Within HSE06 defect energies with mass action, a solid solution of 30 mol% WS$_2$ in MoS$_2$, Ta-doped at a level of 10^20.7 cm⁻³, grown under hydrogen (10^−4 bar, 800 °C, anion share 1) and thermally annealed at 675 °C (remark: hydrogen from H2 or its compound with the anion, whichever gives it the lower chemical potential) is found to have a log10 of the free hole concentration p in cm⁻³ of 20.70 and a μ − μ$_{sat}$ of 0.213 eV.

a Cs$_2$PdBr$_4$(001) slab [P4/mmm, tetragonal] was studied in r2SCAN+rVV10, where its E$_{surf}$ equals 0.27 J/m2.

KScCl$_2$F$_2$ [P4/mmm, tetragonal] was studied in r²SCAN, where its modulus of elasticity in shear equals 22 GPa and its Young modulus equals 57 GPa.

a HfPt$_2$(001) slab [I4/mmm, tetragonal] was studied in r²SCAN, where its E$_{vac}$ − E$_F$ equals 4.79 eV.

Within GGA-PBE, a RbTh$_3$As$_4$(0001) slab [R-3m, rhombohedral] (same orientation, cut at a different position) is found to have an E$_{surf}$ of 0.63 J/m2.

Al$_{24}$Ga$_{12}$N$_{36}$ containing calcium as an impurity was studied in VASP (HSE06 on PBE+U geometries), where its trap energy E$_T$ − E$_V$ equals 1.085 eV, its log₁₀ of the hole capture constant c$_p$ equals -7.81 cm³/s, its photoluminescence energy equals 3.04 eV and its electron capture coefficient (radiative) equals 0.159 10⁻¹³ cm³/s.

Within r²SCAN, KLiY$_2$O$_4$ [R-3m, rhombohedral] is found to have a density ρ of 4.25 g cm⁻³ and an atomization energy per atom of 5.79 eV per atom.

Pb$_7$PtI$_{16}$ [P-1, triclinic] was studied in rev-vdW-DF2, where its density ρ equals 6.07 g cm⁻³ and its energy above the lowest-energy combination of other phases equals 35 meV/atom.

Si: silicon with 2 C, 1 Ge and 1 H added, and 1 Si removed, in charge state −1, structure 280b13 was studied in our DFT code (PBEsol), where its energy relative to the initial configuration equals -0.51 eV.

Within GGA-PBE, D03 LaMg$_3$ is found to have an average volume per atom of 26.5 Å³ per atom. Experimentally, it has a volume of 26.29 Å³/atom (diffraction).

1.4 um InP (dopant conc. 2E+16 cm-3) was studied in band-to-band tunnelling in the simulated diode, from HSE06-matched PBE bands, where its log10(J$_{tunnel}$) at V$_{BR}$ equals -10.5 A/cm².

Within r2SCAN+rVV10, Tl$_2$MgS$_2$ [P-3m1, trigonal] is found to have a density ρ of 6.69 g cm⁻³, an energy above the lowest-energy combination of other phases of 31 meV/atom and an atomization energy per atom of 3.44 eV per atom.